When CdMgC2O6 (R-3) is measured, a = 4.777, c = 15.641 Å (diffraction). Calculations on dolomite-type CdMgC2O6 (R-3) with PBEsol yield a theoretical density of 4.139 g/cm3, a mean nearest-neighbor separation of 1.474 Å, a unit-cell edge length a of 4.802 Å, a c-axis length of 15.47 Å and an average Cd-site bond length (6 nearest neighbors) of 2.315 Å. With PBE, we obtain for AlAgK2Cl6 (Fm-3m, no. 225) (-0.8% equibiaxial strain in (001)) a theoretical density of 2.728 g/cm3, a mean nearest-neighbor separation of 2.625 Å, a shortest center-to-vertex distance in the Ag coordination polyhedron of 2.689 Å, a distance from silver to the furthest atom in its first coordination sphere of 2.762 Å and an εzz (z normal to the (001) plane) of 0.797 %. Calculations on PbZrCa2O6 (P4/mmm, no. 123) with PBEsol yield a theoretical density of 5.538 g/cm3, a mean nearest-neighbor separation of 2.227 Å, a unit-cell edge length a of 4.152 Å, a c-axis length of 8.253 Å and an average Ca-site bond length (12 nearest neighbors) of 2.930 Å. Measurements on Ta (Im-3m) find a density of 16.654 g/cm³ (given as specific gravity). Calculations on fcc tantalum with PBEsol yield a theoretical density of 16.48 g/cm3, a mean nearest-neighbor separation of 2.954 Å, a unit-cell edge length a of 4.178 Å and an average Ta-site bond length (12 nearest neighbors) of 2.954 Å. When WSe2 (P63/mmc) is measured, the density is 9.32 g/cm³ and a = 3.286 Å (2H). With rev-vdW-DF2, we obtain for 2H-WSe2 (P63/mmc) a theoretical density of 9.178 g/cm3, a mean nearest-neighbor separation of 2.546 Å, a unit-cell edge length a of 3.302 Å, a c-axis length of 13.10 Å and an average Se-site bond length (3 nearest neighbors) of 2.546 Å. Calculations on AlNO4 (I-4, no. 82) with PBEsol yield a theoretical density of 2.662 g/cm3, a mean nearest-neighbor separation of 1.441 Å, a unit-cell edge length a of 4.535 Å, a c-axis length of 6.369 Å and an average N-site bond length (4 nearest neighbors) of 1.372 Å. With PBE, we obtain for Ni4GeS8 (F-43m) a theoretical density of 4.085 g/cm3, a mean nearest-neighbor separation of 2.282 Å, a unit-cell edge length a of 9.715 Å and an average Ni-site bond length (9 nearest neighbors) of 2.620 Å. With PBEsol, we obtain for TiSiCSn (Pmm2) a theoretical density of 5.045 g/cm3, a mean nearest-neighbor separation of 2.133 Å, a unit-cell edge length a of 3.023 Å, a b-axis length of 3.153 Å, a c-axis length of 7.136 Å and an average Ti-site bond length (2 nearest neighbors) of 2.670 Å. With PBE+D3(BJ), we obtain for Al4TeSeS2 (P3m1) a theoretical density of 3.238 g/cm3, a mean nearest-neighbor separation of 2.439 Å, a unit-cell edge length a of 3.724 Å, a c-axis length of 16.16 Å and an average Al-site bond length (4 nearest neighbors) of 2.473 Å. Calculations on PtSiC (F-43m) with PBEsol yield a theoretical density of 9.807 g/cm3, a mean nearest-neighbor separation of 2.347 Å, a unit-cell edge length a of 5.421 Å and an average Pt-site bond length (8 nearest neighbors) of 2.347 Å. With PBE, we obtain for AlSbO4 (P63mc) a theoretical density of 2.441 g/cm3, a mean nearest-neighbor separation of 1.767 Å, a unit-cell edge length a of 5.894 Å, a c-axis length of 9.621 Å and an average Sb-site bond length (4 nearest neighbors) of 1.860 Å. Calculations on Ga2InP3 (R3, no. 146) with PBEsol yield a theoretical density of 4.416 g/cm3, a mean nearest-neighbor separation of 2.382 Å, a unit-cell edge length a of 6.816 Å, a c-axis length of 19.47 Å and an average P-site bond length (4 nearest neighbors) of 2.420 Å.